[HSE06] Ga3In2P4Sb (Cm), on the lattice of Ga3In2As4Sb: calculated direct gap Eg,dir = 0.734 eV
[optB88-vdW] BiSbIn2O6 (Pmn2_1, orthorhombic), uniaxial [001] strain of -1%: calculated direct gap Eg,dir = 1.981 eV
[HSE06] ZnK2GeCl6 (R3, rhombohedral), +3% biaxial (10-10) strain at constant perpendicular cell length: calculated direct gap Eg,dir = 4.901 eV, E(ε) − E(0) = 3.279 meV atom⁻¹, mean biaxial stress (tension positive) = 0.476 GPa
[PBEsol] corundum iridium(III) oxide: calculated direct gap Eg,dir = 1.038 eV
[HSE06] SrClBr (P4/nmm): calculated direct gap Eg,dir = 5.719 eV
[DD-RSH-CAM] tantalum pentoxide (Pmmn, orthorhombic): calculated direct gap Eg,dir = 4.958 eV [measured: Ta2O5 (Amm2): band gap 4.0 eV (powder, diffuse reflectance)]
[HSE06+D3(BJ)] Ga5In3Se5S3 (P3m1, trigonal): calculated direct gap Eg,dir = 1.630 eV
[HSE06] CdCa2SeO6 (R3, rhombohedral), lattice parameters set to Ca2CdTeO6 values: calculated direct gap Eg,dir = 2.765 eV